Cs2Sb [Pnma] by HSE06+D3 => volume per atom 44.2 A^3/atom; vs experiment: volume = 46.27 Å³/atom (diffraction)